CHGNet 0.3.0 (machine-learned potential) predicts that wurtzite HgS has a lowest ω_opt(Γ) (< 0 if imaginary) of 40.82 1/cm.
PBEsol predicts that ScGa3O6 (R3) has an electron band mass of 0.31 m0.
CHGNet 0.3.0 (machine-learned potential) gives ordered Si0.25Ge0.75 (P3m1) (+1% biaxial strain in the (0001) plane) an energy relative to the unstrained structure of 0.750 meV atom⁻¹ and an average in-plane stress (σ_xx + σ_yy)/2 (tensile > 0) of 0.497 GPa.
PBEsol gives PbZrO3 (P4mm) an enthalpy of formation of -2.55 eV per atom.
PET-OMAD-S (machine-learned potential) gives L10 NiZn (P4/mmm) (-1.6% biaxial strain in the (001) plane) a lowest ω_opt(Γ) (< 0 if imaginary) of 213.7 1/cm.
PBE predicts that ordered Mg0.5Zn0.5O (Pmn21) (+2% uniaxial strain along [010]) has a calculated band gap of 1.74 eV. In experiments on Mg0.5Zn0.5O (alloy, P63mc), the band gap is 4.5 eV (film).
HSE06@PBE predicts that a two-dimensional structure of HgSbSeS2 (+3.2% biaxial strain in its plane) has an E_vac − E_VBM of 6.61 eV.
LDA (VWN) gives ordered W0.5Mo0.5S2 (P-6m2) (+0.5% uniaxial strain along [0001]) a calculated lowest direct band-gap energy E_dir of 1.494 eV. When unstrained W0.5Mo0.5S2 (alloy, P63/mmc) is measured, the smallest direct gap is 1.92 eV (80 K, reflectance).
PBE predicts that ordered CdS0.6Se0.2Te0.2 (Imm2) (at 8 GPa) has a d_max from S to its first coordination shell of 2.487 Å and a volume strain ε_V of -11.85 %.
PBE gives TiV2NbO8 (C2/m) (+2.4% biaxial strain in the (010) plane) a mean atomic volume of 11.2 Å³ per atom.
PBE gives L10 MnPd a lattice parameter a of 2.848 Å, a length of lattice vector c of 3.655 Å, a density ρ of 9.035 g/cc, a mean nearest-neighbour distance of 2.720 Å, a shortest Mn–X distance (X in the first shell) of 2.720 Å and a d_max from Mn to its first coordination shell of 2.848 Å. In experiments on it, a = 2.877, c = 3.585 Å (diffraction).
PBEsol predicts that GaAl2P3 (P3m1) (-1.5% biaxial strain in the (11-20) plane) has a hole conductivity effective mass (directional harmonic mean) of 0.295 m0, an energy relative to the unstrained structure of 5.256 meV atom⁻¹ and an average in-plane stress (σ_xx + σ_yy)/2 (tensile > 0) of -2.721 GPa.